First-principles data

When Al7P4Sb3 in R3 is calculated with r2SCAN meta-GGA, the conduction-band effective mass is 0.32 m0.
When CrRu2Ir6 in C2/m is calculated with r2SCAN meta-GGA, the Ir-site bond length averaged over the 12 nearest neighbours is 2.703 angstrom.
We ran DFT (PBEsol) on the Y-Co-Al compound YCoAl4 in Cmcm and found that its electronic density of states near the Fermi level (within about 0.4 eV) is 0.389 states/eV per atom.
When Ba3Cr2O8 in R-3m (+1.5% biaxial strain in the (10-10) plane) is calculated with MS-PBEl (remark: doubtful: the cells may differ in a second way, such as a distortion that only some of them made, so their differences needn't come from the stated change), the max. atomic spin moment ms is 0.896 Bohr magnetons.
We ran AM05 on BaVSe2H in P4/mmm (remark: not the ground state) and found that its electronic density of states near the Fermi level (within about 0.4 eV) is 0.736 states/eV per atom and its max. atomic spin moment ms is 1.769 Bohr magnetons.
We ran DFT (PBEsol) on Re3Pt5 in Cmmm and found that its enthalpy of formation is 0.0 eV atom⁻¹.
We ran r2SCAN-L on tantalum niobium tungsten selenide (TaNb2WSe8) in Imm2 (remark: doubtful: it includes the strain energy of another functional's geometry) and found that its enthalpy of formation is -0.8 eV atom⁻¹.
When the V-W compound VW in R-3m is calculated with HSE06 hybrid DFT, the calculated band gap Eg is 0.0 eV.
We ran r2SCAN meta-GGA on BaSc2S4O12 in P-1 (with the lattice vectors of BaSc2Se4O12) (remark: doubtful) and found that its conduction-band effective mass is 1.69 m0.
When Sc4PtCo2Ga in R-3m is calculated with DFT (PBEsol), the enthalpy of formation is -0.6 eV atom⁻¹.
We ran r2SCAN meta-GGA on ReSTe in F-43m (+1.5% uniaxial strain along [110]) (remark: doubtful: the gap is so narrow that the bands may be crossed or inverted) and found that its calculated band gap Eg is 0.1 eV.
When nickel silicide (Ni2Si) in P63/mmc (with the lattice vectors of Pd2Si) is calculated with AM05, the electronic density of states near the Fermi level (within about 0.2 eV) is 0.791 states/eV per atom and the max. atomic spin moment ms is 0.000 Bohr magnetons.
When NiZnC4N4 in P42/mcm (under 9 GPa pressure) is calculated with HSE06 hybrid DFT, the calculated band gap Eg is 4.6 eV.
We ran rev-vdW-DF2 on TeBr in P-1 (on the lattice of TeI) (remark: doubtful: it relaxed to a cell whose proportions differ from the given one's by over 8%) and found that its directional harmonic mean hole mass ⟨1/mh*⟩⁻¹ is 2.107 m0.
When Ag3InSe2 in R32 is calculated with DFT-LDA, the cell volume per atom is 20 Å³/atom.
We ran HSE06 hybrid DFT on K2NiF4-type Ca2GeO4 in I4/mmm and found that its calculated band gap Eg is 5.1 eV.
When Ag5Se2Cl in C2/m ((001)-plane biaxial strain: +2.4%, cell clamped out of plane) is calculated with MVS, the calculated band gap Eg is 1.4 eV.
When NbO2 in I41/amd (+3% biaxial strain in the (001) plane) is calculated with r2SCAN meta-GGA, the cell volume per atom is 12 Å³/atom. As measured, unstrained NbO2 (I41/a) has a volume of 11.59 Å³/atom (diffraction).
We ran r2SCAN+D3(BJ) on Ti2Sn3S6Se4 in P3m1 and found that its directional harmonic mean hole mass ⟨1/mh*⟩⁻¹ is 0.210 m0.
We ran DFT (PBEsol) on magnesium indium oxide (Mg3In2O6) in R3m (remark: without LO-TO splitting) and found that its maximum zone-center phonon frequency (no LO-TO splitting) is 677 1/cm.
When Al7Sb5As2 in R3m ((0001) biaxial strain, ε = -2%) is calculated with DFT (PBEsol), the calculated smallest direct gap is 0.565 eV.
When BaLa2Nb2O9 in I4/mmm (+1% uniaxial strain along [100]) is calculated with DFT (PBEsol) (remark: doubtful), the directional harmonic mean hole mass ⟨1/mh*⟩⁻¹ is 1.800 m0.
When HgInSbSe in R3m is calculated with SevenNet-l3i5 (machine-learned potential), the enthalpy of formation is -0.2 eV atom⁻¹.
When the Ta-Ru-Co compound Ta2Ru7Co in P3m1 is calculated with PET-OMat-S (machine-learned potential), the C44 is 48.55 GPa, the isotropic Poisson ratio (VRH) is 0.353, the vL (polycrystal) is 5.204 km s⁻¹, the polycrystalline shear wave velocity is 2.479 km s⁻¹ and the θD^el is 341.5 K.
We ran r2SCAN meta-GGA on SnCd3SSe3 in I4mm (with the lattice vectors of SnGe3SSe3) and found that its mean nearest-neighbor separation is 2.830 angstrom and its Cd-site bond length averaged over the 6 nearest neighbours is 2.860 angstrom.
We ran DFT-LDA on Ba6SiGeO2 in P4/mmm and found that its cell volume per atom is 29 Å³/atom.
When AgBC4As4 in P-43m is calculated with HSE03, the conduction-band effective mass is 1.75 m0.
We ran DFT (PBEsol) on the Fe-Co-Ni compound FeCo4Ni in P6/mmm and found that its calculated band gap Eg is 0.0 eV.
When Pb3ZnSTe3 in R3m is calculated with TPSSh, the cell volume per atom is 37 Å³/atom.
We ran PBEsol+SOC on the Ni-Mg compound Ni7Mg in Fm-3m and found that its electronic density of states near the Fermi level (within about 0.2 eV) is 1.252 states/eV per atom, its max. atomic spin moment ms is 0.437 Bohr magnetons and its maximum magnitude of the site-projected orbital moment is 0.034 Bohr magnetons.
We ran PET-OMat-S (machine-learned potential) on the Sc-Pt-Au-Ag compound Sc4PtAuAg6 in I4mm and found that its cell volume per atom is 19 Å³/atom.
We ran r2SCAN meta-GGA on BaCaSr2Zn2Bi4 in Cm ((001) biaxial strain, ε = +3%) and found that its length of lattice vector a is 18.30 angstrom, its lattice constant b is 4.918 angstrom, its length of lattice vector c is 7.782 angstrom, its density is 6.265 g/cc, its mean nearest-neighbor separation is 3.072 angstrom and its d_min(Ca–first shell) is 3.213 angstrom.